With HSE06, we obtain for Cd$_2$Be$_5$S$_7$ [#160] a calculated energy gap of 2.6 eV.

Calculations on TaNiAgAl [#216] with r2SCAN yield a D$_{calc}$ of 10.51 g/cm³, an average nearest-neighbor distance of 2.678 Å, a lattice constant a of 6.185 Å and an average distance from the Ta site to its 8 nearest neighbors of 2.678 Å.

With r2SCAN, we obtain for RbKNaAs [#186] an absorption edge at α = 10 μm⁻¹ of 1.896 eV, a power reflection coefficient at 589 nm of 34.59 %, a refractive index at 589 nm of 3.357, an optical constant k at λ = 589 nm of 1.244, a refractive index at 193 nm of 0.736 and an optical constant k at λ = 193 nm of 0.868.

With r2SCAN, we obtain for Ta2RuSi2 [P4/mbm] an E$_{form}$ of -0.6 eV atom⁻¹.

With PBEsol+DMFT, we obtain for LaCuSb$_2$O$_7$Cl [#123] (at 3 GPa) a maximum dynamically screened moment of a d shell in the paramagnetic state of 0.873 μB, a largest unscreened (instantaneous) d-shell local moment of 0.952 μB and a quasi-particle mass in units of the bare band mass of 2.084.

With rev-vdW-DF2, we obtain for TaWS4 [P-6m2] (remark: without LO-TO splitting) a top zone-centre optical mode of 414 cm⁻¹.

Calculations on AuSbTe [C2/c] with HSE06 yield a lattice constant a of 11.99 Å, a unit-cell parameter b of 4.697 Å, a lattice constant c of 12.49 Å, a D$_{calc}$ of 8.735 g/cm³, an average nearest-neighbor distance of 2.713 Å and a conventional unit cell angle β of 105.1 degrees. In the lab, it shows a = 11.947, b = 4.481, c = 12.335 Å (single crystal, single-crystal X-ray diffraction, on the paper's own axes).

With HSE06, we obtain for magnetite (iron(II,III) oxide) [#227] (-1% uniaxial strain along [110]) a largest single-site spin moment (m$_{max}$) of 4.033 μB. Experimentally, unstrained Fe3O4 (Fd-3m) has an ordered moment of 3.82 μB (for Fe, A site, polarized neutron diffraction).

With PET-OMat-S (machine-learned potential), we obtain for Cr$_6$SnSi [#147] an incompressibility of 199 GPa.

With vdW-DF3-opt2, we obtain for BiSbSe2Te [P3m1] an electron effective mass of 0.19 mₑ.

Calculations on GaAlAs$_2$ [#115] with r2SCAN yield an electron effective mass of 0.11 mₑ.

Calculations on Fr2CuF5 [P4/mmm] with N12-SX yield a magnetic moment of 0.2 μB per atom.

With LDA, we obtain for BaSb$_4$O$_6$ [#123] a N(E) within ~0.4 eV of E$_F$ of 0.140 states/eV per atom.

With r2SCAN, we obtain for Pd3S [Cmcm] (+2% biaxial strain in the (010) plane) a calculated energy gap of 0.0 eV.

With r2SCAN, we obtain for Y$_3$ZnGa$_2$ [#123] an atomic volume of 23 Å^3/atom.

With HSE06, we obtain for MoNiAg2Al6 [Amm2] a N(E) within ~0.2 eV of E$_F$ of 0.186 states/eV per atom.

Calculations on Bi$_4$SnTe$_4$ [#12] with PET-OMat-S (machine-learned potential) yield an E$_{form}$ of -0.1 eV atom⁻¹.

Calculations on CaAu$_5$ [#191] with r2SCAN yield a G$_{VRH}$ of 31.86 GPa, an E$_{Hill}$ of 87.28 GPa, an elastic stiffness constant C$_{11}$ of 158.1 GPa, an elastic stiffness constant C$_{12}$ of 82.92 GPa, an elastic stiffness constant C$_{13}$ of 83.78 GPa and an elastic stiffness constant C$_{33}$ of 190.5 GPa.

Calculations on TiTaGe [P4/nmm] (on the lattice of HfTaGe) with r2SCAN yield a calculated energy gap of 0.0 eV.

With PET-OMat-S (machine-learned potential), we obtain for TiAgAl [#194] a G$_{VRH}$ of 54.33 GPa, an E$_{Hill}$ of 139.3 GPa, an elastic stiffness constant C$_{11}$ of 208.0 GPa, an elastic stiffness constant C$_{12}$ of 77.46 GPa, an elastic stiffness constant C$_{13}$ of 62.00 GPa and an elastic stiffness constant C$_{33}$ of 153.7 GPa.

Calculations on Co$_5$AlCu [#107] (+1.6% biaxial strain in the (001) plane, other dimensions held) with MACE-MPA-0 (machine-learned potential) yield a strain energy of 6.107 meV/atom and an average in-plane normal stress (+ tensile, − compressive) of 5.153 GPa.

With PBEsol, we obtain for La$_3$B$_2$C$_2$O$_2$ [#12] an E$_{form}$ of -1.4 eV atom⁻¹.

Calculations on Na2CdSnSe4 [I-4] with B1WC yield a calculated energy gap of 2.2 eV.

With SCAN+rVV10, we obtain for C$_{14}$H$_{18}$Ag$_2$Cl$_4$N$_2$ [#12] a calculated minimum direct energy gap of 0.765 eV.